{"compound": "WMoO6", "system": "sheet", "method": "HSE06@PBE", "remark": "doubtful", "ionisation energy [eV]": 9.89}
{"compound": "Hf2ZrSiO8", "space_group": "Cm, No. 8", "system": "at a pressure of 10 GPa", "method": "PET-OMat-S (machine-learned potential)", "atomic volume [Å3/atom]": 11.5}
{"compound": "TiWO5", "space_group": "Amm2, No. 38", "method": "LAK", "density of electronic states g(E) within roughly 0.2 eV on either side of the Fermi level [states/eV per atom]": 0.057}
{"compound": "Ga3AlP3Sb", "space_group": "Pmm2, No. 25", "method": "HSE06+D3(BJ)-ATM", "calculated direct band gap [eV]": 1.526}
{"compound": "Al5PAs3Sb", "space_group": "Imm2, No. 44", "system": "biaxial ε∥ = -1.2%, (001) plane", "method": "PBE", "d_max from P to its first coordination shell [Å]": 2.420, "out-of-plane strain normal to (001) [%]": 1.143}
{"compound": "Co3Sn2S2", "space_group": "R-3m", "system": "-1% biaxial strain in the (11-20) plane", "method": "LDA", "magnetic moment [μB per atom]": 0.10, "observed": "unstrained Co3Sn2S2 (R-3m): saturation moment per atom = 0.1286 μB (single crystal, 2 K, SQUID magnetometry)"}
{"compound": "Hf2Zr3N5", "space_group": "R-3m", "system": "-0.5% uniaxial strain along [010]", "method": "PET-OMAD-S (machine-learned potential)", "total energy per atom referenced to zero strain [meV atom⁻¹]": 0.288, "stress along the uniaxial loading direction (positive for tension) [GPa]": -1.593}
{"compound": "O3-NaCoO2", "space_group": "R-3m", "system": "-3% uniaxial strain along [0001]", "method": "PBEsol", "lowest zone-centre optic mode frequency (negative when imaginary) [cm⁻¹]": 216.9}
{"compound": "Cs2SnBr3I3", "space_group": "Fmm2", "system": "+2.25% biaxial strain in the (001) plane, other dimensions held", "method": "PBE", "total energy per atom referenced to zero strain [meV atom⁻¹]": 1.823, "average in-plane normal stress (+ tensile, − compressive) [GPa]": 0.297}
{"compound": "Na2TaNbO6", "space_group": "Pmm2, No. 25", "system": "at a pressure of 12 GPa", "method": "PET-OMat-S (machine-learned potential)", "atomic volume [Å3/atom]": 12.0}
{"compound": "Ti2NF2Cl", "space_group": "Pmmm, No. 47", "method": "PBEsol", "lattice constant a [Å]": 3.035, "length of lattice vector b [Å]": 3.897, "unit cell dimension c [Å]": 6.715, "calculated density [g/cm³]": 3.831, "avg. NN distance rNN [Å]": 2.068}
{"compound": "GaAl6N7", "space_group": "R3m, No. 160", "system": "biaxial ε∥ = -1%, (0001) plane", "method": "SevenNet-l3i5+D3(BJ) (machine-learned potential)", "atomic volume [Å3/atom]": 10.4}